c-BN by revPBE+D3 (remark: of the electrons alone, at long wavelengths) => refractive index 2.14, birefringence 0.000; vs measured: refractive index = 2.117 (zincblende, visible range); BN (hexagonal layered (hBN), P63/mmc): size of the birefringence = 0.9 (single crystal, at 250 nm, optically negative, imaging spectroscopic ellipsometry)